Calculated properties

r2SCAN predicts that NiAuIn₃ (#10) has a mean atomic volume of 20.0 Å³ per atom.
PBEsol predicts that CoNiRu₆ (#65) has a mean atomic volume of 13.1 Å³ per atom.
PET-OMat-S (machine-learned potential) predicts that CoPd₄In (#65) has a mean atomic volume of 15.5 Å³ per atom.
r2SCAN gives TiNi₄Cu (#216) (under an applied pressure of 10 GPa) a mean atomic volume of 11.1 Å³ per atom.
MACE-MPA-0 (machine-learned potential) predicts that TaFe₄Zn (#216) has a mean atomic volume of 12.9 Å³ per atom.
r2SCAN predicts that ZrNbGaC (#156) (P3m1 ordering, 33% unlike pairs) has a mean atomic volume of 15.6 Å³ per atom.
MACE-MPA-0 (machine-learned potential) gives Ta₄AlW₅ (#123) (biaxially strained by +2.4% in the (100) plane) a mean atomic volume of 17.1 Å³ per atom.
PBEsol predicts that PtAgF₄ (#12) has a mean atomic volume of 15.1 Å³ per atom.
PBEsol predicts that LaO₂ (#141) has a mean atomic volume of 20.1 Å³ per atom.
rev-vdW-DF2 predicts that RbLiSe (#129) ([100] axis strained uniaxially by +1.2%) has a mean atomic volume of 27.0 Å³ per atom.
PET-OMat-S (machine-learned potential) predicts that Cu3AuSn6 (R-3m) has a mean atomic volume of 22.2 Å³ per atom.
r2SCAN predicts that In4B3N6P (R3m) has a mean atomic volume of 12.3 Å³ per atom.
r2SCAN predicts that W₄Mo₃ (#139) ([110] axis strained uniaxially by -1%) has a mean atomic volume of 15.8 Å³ per atom.
GAM predicts that ordered PbS₀.₂₅Se₀.₅Te₀.₂₅ (#10) (under an applied pressure of 1.5 GPa) has a mean atomic volume of 31.9 Å³ per atom.
HSE06 predicts that Fe₆InGe (#123) (remark: doubtful: it relaxed to a cell whose proportions differ from the given one's by over 8%) has a mean atomic volume of 13.7 Å³ per atom.
HSE06 gives TiS (P63/mmc) (at 3 GPa) a mean atomic volume of 14.1 Å³ per atom. As measured, TiS (P63/mmc) at ambient pressure has a volume of 15.18 Å³/atom (diffraction).
PET-OMat-S (machine-learned potential) gives MoNi3 (P63/mmc) a mean atomic volume of 11.8 Å³ per atom. In experiments on MoNi3 (Pmmn), the volume is 11.90 Å³/atom (diffraction).
MACE-MPA-0+D3(BJ) (machine-learned potential) gives YTa₃O₉ (#62) a mean atomic volume of 11.8 Å³ per atom.
PBEsol gives ordered BaRu₂As₁.₅P₀.₅ (#38) a mean atomic volume of 20.3 Å³ per atom.
PBEsol predicts that MnVRh₂ (#123) (remark: not the ground state) has a mean atomic volume of 13.1 Å³ per atom.
mBEEF predicts that Ni₃Al₂ (#127) (under an applied pressure of 6 GPa) has a mean atomic volume of 11.5 Å³ per atom.
r2SCAN predicts that MoRu₂RhAl₂ (#99) has a mean atomic volume of 13.7 Å³ per atom.
rev-vdW-DF2 gives Sc₃TeS₂ (#164) (under an applied pressure of 3 GPa) a mean atomic volume of 21.1 Å³ per atom.
PBEsol predicts that MgSn₄Te₅ (#87) has a mean atomic volume of 30.2 Å³ per atom.
LDA gives BiSbSe3 (C2/m) a mean atomic volume of 26.9 Å³ per atom.
r2SCAN predicts that CuHg₂AlSe₄ (#121) has a mean atomic volume of 25.4 Å³ per atom.
r2SCAN+D3(BJ) gives P₄Te₃ (#166) a mean atomic volume of 22.3 Å³ per atom.
PET-OMat-S (machine-learned potential) predicts that NiPt₆In (#123) has a mean atomic volume of 15.6 Å³ per atom.
MACE-MPA-0 (machine-learned potential) gives V₃PtN (#221) a mean atomic volume of 12.1 Å³ per atom.
r2SCAN+rVV10 gives Mn3Sn (P63/mmc) (remark: doubtful) a mean atomic volume of 16.2 Å³ per atom.
PBEsol predicts that ordered YCo₂Si₀.₅Ge₀.₅ (#38) (AFM, alternating (010) planes) has a mean atomic volume of 15.2 Å³ per atom.
r2SCAN gives V₃NiGe₂Si₂ (#25) a mean atomic volume of 13.3 Å³ per atom.